Computed values

FeAu₂Ni (P4/mmm) / EAM (force field) (remark: not the ground state) / K_0 148 GPa
cubic potassium bismuthide / PBEsol / K_0 13 GPa
CoPt₃Ni₂Si₃ (P3m1) / MACE-MPA-0 (machine-learned potential) / K_0 165 GPa
Ba₂RuSnO₆ (P4/mmm) / SevenNet-l3i5 (machine-learned potential) / K_0 152 GPa
SrZnNF (P4/nmm) / SevenNet-0+D3(BJ) (machine-learned potential) / K_0 70 GPa
Ga₄As₃Sb (Pmm2) / GFN1-xTB (tight binding) / K_0 56 GPa
AlB2-type yttrium diboride / PBE / K_0 166 GPa
In₂PSb (R3m) / PET-OMAD-S (machine-learned potential) / K_0 50 GPa
Sr₂RuNbO₆ (P4/mmm) / SevenNet-0 (machine-learned potential) / K_0 158 GPa
cubic zinc sulfide / PBEsol / K_0 77 GPa [lab value: bulk modulus = 77 GPa (zincblende, low-temperature limit)]
TaTi2N3 (Cm) / MACE-MPA-0 (machine-learned potential) / K_0 316 GPa
CaCu₃Os₄O₁₂ (Im-3) / MACE-MPA-0 (machine-learned potential) / K_0 218 GPa
L12 TiPd₃ (Pm-3m) / WC / K_0 208 GPa
PbSi₅Ge₆ (P3m1) / PET-MAD-S 1.6 (machine-learned potential) / K_0 70 GPa
CoPdPt (P3m1) / MACE-MPA-0 (machine-learned potential) / K_0 207 GPa
cubic cesium tin bromide / r2SCAN / K_0 22 GPa
OsPSb (Pmn2₁) / PBE / K_0 159 GPa
CuPt-ordered InGaAs₂ / PET-OMAD-S (machine-learned potential) / K_0 57 GPa
Cu (Fm-3m) / r2SCAN / K_0 164 GPa [lab value: bulk modulus = 140 GPa (cold-drawn)]
B2 nickel monoaluminide (Pm-3m) / AM05 / K_0 176 GPa [lab value: bulk modulus = 166 GPa]
Li3Zn (Fm-3m) / vdW-DF2 / K_0 24 GPa
ZnTiBr₆ (R-3) / PET-MAD-S 1.6 (machine-learned potential) / K_0 28 GPa
Mn₄N (tetramanganese nitride) (Pm-3m) / SevenNet-0 (machine-learned potential) / K_0 245 GPa
Hg₂SSe (P3m1) / PBEsol / K_0 55 GPa
NbMo (Cmmm) / PBEsol / K_0 235 GPa
InGaAsN (I2₁2₁2₁) / SevenNet-l3i5 (machine-learned potential) / K_0 72 GPa
Heusler TiAlRu₂ (Fm-3m) / PET-OMAD-S (machine-learned potential) / K_0 203 GPa
α-GeSe (Pnma) / rev-vdW-DF2 / K_0 28 GPa [lab value: bulk modulus = 37.9 GPa]
NbP (niobium phosphide) (P-6m2), on the lattice of MoP / PET-OMat-S (machine-learned potential) / K_0 278 GPa [lab value: unstrained NbP (I41md): bulk modulus = 207 GPa (synchrotron XRD in a diamond anvil cell)]
Pb2SSe (P4/mmm) / LDA / K_0 61 GPa
Sn₃P₄ (P6₃/m) / PBEsol / K_0 41 GPa
PbGeSTe (R3m) / PET-OMat-S (machine-learned potential) / K_0 30 GPa